First-principles data

| compound | space group | case | theory | remark | result | expt. |
|---|---|---|---|---|---|---|
| MAX-phase Mo₂GaC | - | ε_biax = +1.2% in the (0001) plane | DFT-LDA | - | density of states within about 0.2 eV of the Fermi level 0.583 states/eV per atom | - |
| La₃Si₂ | P4/mbm | ε_biax = -1.6% in the (001) plane | r2SCAN meta-GGA | - | density of states within about 0.2 eV of the Fermi level 0.993 states/eV per atom; energy relative to the unstrained cell 6.105 meV/atom; mean in-plane stress, positive in tension -2.142 GPa | - |
| CdCrSe₂ | R3m | ε_[112̄0] = -1%, uniaxial | DFT (PBE) | - | density of states within about 0.2 eV of the Fermi level 0.501 states/eV per atom; mean Fermi velocity 3.075 10⁵ m/s; spin polarisation near the Fermi level 100 %; largest spin moment on one atom 3.962 μB | - |
| W2IrAg | Pmm2 | - | DFT (PBE) | - | density of states within about 0.2 eV of the Fermi level 0.674 states/eV per atom; mean Fermi velocity 3.847 10⁵ m/s | - |
| MoSi | Cmmm | in the unit cell of TiSi | revPBE | - | density of states within about 0.2 eV of the Fermi level 0.934 states/eV per atom | - |
| CrFeB₈ | C2/m | - | revPBE | - | density of states within about 0.2 eV of the Fermi level 0.113 states/eV per atom | - |
| ordered Hf₀.₂₅Ti₀.₇₅N | P4/mmm | ε_biax = -0.5% in the (001) plane | DFT (PBE) | - | density of states within about 0.2 eV of the Fermi level 0.422 states/eV per atom; energy relative to the unstrained cell 1.173 meV/atom; mean in-plane stress, positive in tension -3.269 GPa | - |
| TiWS₃Se | P3m1 | ε_biax = -0.75% in the (0001) plane | PBE+D3(BJ) | - | density of states within about 0.2 eV of the Fermi level 0.274 states/eV per atom; energy relative to the unstrained cell 1.670 meV/atom; mean in-plane stress, positive in tension -1.814 GPa | - |
| PtNiGeSi | Pmc2₁ | ε_biax = +1% in the (001) plane | DFT (PBEsol) | - | density of states within about 0.2 eV of the Fermi level 0.268 states/eV per atom; energy relative to the unstrained cell 2.073 meV/atom; mean in-plane stress, positive in tension 2.308 GPa | - |
| NbS₂ (niobium disulfide) | - | sheet | DFT-LDA | - | density of states within about 0.2 eV of the Fermi level 0.597 states/eV per atom | - |
| LaYNi₂O₆ | P4/mmm | - | r2SCAN meta-GGA | - | density of states within about 0.2 eV of the Fermi level 0.231 states/eV per atom | - |
| WTa₂ | P3̄m1 | in the unit cell of WMo₂ | DFT (PBEsol) | - | density of states within about 0.2 eV of the Fermi level 0.865 states/eV per atom | - |
| Al₂Te₃ (aluminum telluride) | P3̄m1 | ε_[112̄0] = -1.2%, uniaxial | DFT-LDA | - | density of states within about 0.2 eV of the Fermi level 0.360 states/eV per atom | - |
| PtCdSeTe | P4/mmm | in the unit cell of PtGeSeTe | r2SCAN+SOC | - | density of states within about 0.2 eV of the Fermi level 0.323 states/eV per atom | - |
| VAu4 | I4/m | - | DFT (PBEsol) | not the ground state | density of states within about 0.2 eV of the Fermi level 1.005 states/eV per atom; spin polarisation near the Fermi level 69.53 %; largest spin moment on one atom 1.882 μB | ordered moment 1 μB (for V, pulsed-field magnetization) |
| famatinite-type Cu₃AsSe₄ | - | ε_[100] = +3%, uniaxial | DFT (PBE) | - | density of states within about 0.2 eV of the Fermi level 0.401 states/eV per atom; energy relative to the unstrained cell 2.651 meV/atom; uniaxial stress, positive in tension 1.287 GPa | - |